PBE+U predicts that EuRu₂C₂ (space group Fddd) has a formation energy per atom of -0.01 eV per atom.

PBEsol gives TaAg (space group Cmmm) an incompressibility of 168 GPa.

AM05 gives LiLaCdSb2 (space group Pmmm) a formation energy per atom of -0.60 eV per atom.

vdW-DF-C09 gives MgZn₂O₃ (space group P3m1) (biaxially strained by -1.5% in the (0001) plane) a conduction-band effective mass of 0.22 m_0.

PBE gives a sheet of Ga₂TeSe (+0.5% in-plane biaxial strain) (remark: doubtful) a VBM depth below vacuum of 5.67 eV.

LDA predicts that HfSn₂O₆ (space group I4/mmm) (remark: doubtful: it includes the strain energy of another functional's geometry) has a formation energy per atom of -2.46 eV per atom.

LDA gives MgCd₂Zn₃Se₆ (space group P31m) (-1.2% axial strain in the [11̄00] direction) a c lattice constant of 6.745 angstrom, a volumetric mass density of 5.337 g/cm^3, an average nearest-neighbor distance of 2.451 angstrom, a minimum first-shell distance around Cd of 2.565 angstrom, a largest Cd–ligand distance in the first coordination shell of 2.594 angstrom and a mean ε_trans of 0.385 %.

PET-MAD-S 1.6 (machine-learned potential) predicts that K₂TaNbO₆ (space group Pm) (biaxially strained by -2.25% in the (001) plane) has a minimum optical phonon frequency ω_min at the Γ point (imaginary modes negative) of 88.66 cm-1.

PBE+U gives Na2HfCr3O8 (space group R-3m) a net magnetic moment μ of 0.57 μB per atom.

rVV10 predicts that a sheet of HfSe2 (on the lattice of TiSe2) has an electronic density of states near the Fermi level (within about 0.2 eV) of 0.184 states/eV per atom.

PBEsol gives antifluorite Be₂Si (biaxially strained by -0.5% in the (001) plane) an electronic density of states near the Fermi level (within about 0.2 eV) of 0.139 states/eV per atom, an energy relative to the unstrained structure of 0.275 meV/atom and a mean in-plane normal stress in the tension-positive convention of -0.616 GPa.

PBE predicts that Ru₄GeSi₃ (space group Pm) has an electronic density of states near the Fermi level (within about 0.2 eV) of 0.674 states/eV per atom.

PBE gives BaPbNb₂O₆ (space group P4/mmm) (remark: doubtful: it includes the strain energy of another functional's geometry) a formation energy per atom of -2.40 eV per atom.

r2SCAN gives YInGa2O6 (space group R3) (remark: doubtful: it includes the strain energy of another functional's geometry) a formation energy per atom of -2.41 eV per atom.

rigid-ion Morse (force field) gives cubic calcium metastannate an average volume per atom of 12.9 Å³ per atom. Experiment gives it a volume of 12.28 Å³/atom (diffraction).

HSE06@PBE gives Ga₃AlO₆ (space group Cm) (biaxially strained by -1.5% in the (001) plane) a calculated VBM–CBM gap of 4.63 eV. In the lab, Al0.5Ga1.5O3 (alloy, monoclinic beta, C2/m) shows a band gap of 5.15 eV (film, XPS energy loss onset).

PBEsol predicts that Nb₄AsP₃ (space group Pmm2) has an average volume per atom of 15.9 Å³ per atom.

HSEsol gives GaBAs2 (space group R3m) a calculated VBM–CBM gap of 0.89 eV.

PBE gives Mg₃ZnO₄ (space group P4/mmm) (-1.2% axial strain in the [001] direction) a mean ε_trans of 0.360 %.

SevenNet-l3i5 (machine-learned potential) predicts that yttrium orthotantalate (YTaO₄) (space group P4̄m2) (remark: without LO-TO splitting) has an ω_max(Γ) of 653 cm-1. Measurements on YTaO4 (C2/c) find a highest zone-centre phonon of 825 cm⁻¹ (powder, Raman at room temperature).

PBEsol predicts that B1 magnesium monoxide has a hole conductivity effective mass (directional harmonic mean) of 0.842 m_0.

r2SCAN gives HfMoN₂ (space group P3̄m1) (remark: doubtful) a Fermi velocity averaged over the Fermi surface of 3.637 10⁵ m/s.

PET-OMAD-S (machine-learned potential) predicts that InGa2AlP4 (space group R3m) has an average volume per atom of 21.5 Å³ per atom.

PET-OMat-S (machine-learned potential) gives WTiO₄ (space group Cmmm) (strained +3.38% in shear between [100] and [010]) (remark: doubtful: it relaxed to a cell whose proportions differ from the given one's by over 8%) an energy relative to the unstrained structure of 1.624 meV/atom and a shear stress τ of 1.308 GPa.